formula & symmetry & case & lab value & theory & result \\
\hline
orthorhombic Mg1 Pb1 Sn1 Te3 & Imm2 & - & - & DFT-HSE06 & theoretical min. direct gap 1.224 eV \\
triclinic O5 V2 & P-1 & uniaxial strain ε = +2% along [100] & unstrained O5 V2 (Pmmn): smallest direct gap = 2.3 eV (powder, diffuse reflectance) & DD-r²SCANH & theoretical min. direct gap 3.978 eV \\
Pb2Cd2S3Se & R-3m & - & - & DD-RSH-CAM+SOC & theoretical min. direct gap 1.048 eV \\
orthorhombic F5 In1 Ti1 & Imm2 & - & - & DFT-HSE06 & theoretical min. direct gap 3.012 eV \\
orthorhombic Hg1 S3 Zn2 & I2_12_12_1 & - & - & DFT-HSE06 & theoretical min. direct gap 1.640 eV; harmonic mean of the directional hole effective masses 0.393 m0 \\
pyrochlore Lu2Ti2O7 & Fd-3m & under 6 GPa & - & HSEsol & theoretical min. direct gap 4.314 eV \\
tetragonal Ba2 Ge1 O6 Zr1 & P4/mmm & with the lattice vectors of Ba2ZrSnO6 & - & DFT-r2SCAN & theoretical min. direct gap 1.944 eV \\
tetragonal ordered Hg0.5Mg0.5C2N2S2 & I-4 & - & - & DFT-HSE06 & theoretical min. direct gap 3.880 eV; harmonic mean of the directional hole effective masses 3.075 m0 \\
InGa5Sb6 & P31m & - & - & ωB97X & theoretical min. direct gap 4.471 eV \\
trigonal ordered Pb2CdSe2.5Te0.5 & P-3m1 & +0.75% isotropic strain within the (0001) plane & - & DFT-HSE06 & theoretical min. direct gap 0.879 eV; strain energy 0.795 meV/atom; average in-plane normal stress (+ tensile, − compressive) 0.606 GPa \\
monoclinic Ca1 Nb2 O6 & C2/m & +1% isotropic strain within the (001) plane & - & r²SCAN+D3(BJ)-ATM & theoretical min. direct gap 4.144 eV \\
tetragonal Cl4 I2 Rb2 S1 & I4/mmm & - & - & DFT-HSE06 & theoretical min. direct gap 1.793 eV \\